Simulation summary

| Compound | Space group | experiment | Method | Remark | Result |
|---|---|---|---|---|---|
| β-AlGaO3/β-Al1.25Ga0.75O3 on β-Al1.25Ga0.75O3(010) | - | - | a dielectric-dependent hybrid with spin–orbit coupling | this method failed a lab check: barrier for holes | hole barrier from the first layer into the second 0.0711 eV |
| tetragonal ZrH2(101) deposited on fcc Cu(100), fit 3 | - | - | r2SCAN+rVV10 | - | work of separation 2.48 J/m²; shortest distance across 1.74 Å; contact potential -0.863 eV |
| GaSiTa4 | P4/mcc | - | DFT-r2SCAN | - | net moment 0.00 μB/atom |
| Mg2N3P | Cmc21 | volume 10.87 Å³/atom (diffraction) | DFT-r2SCAN | - | volume 10.8 Å³/atom |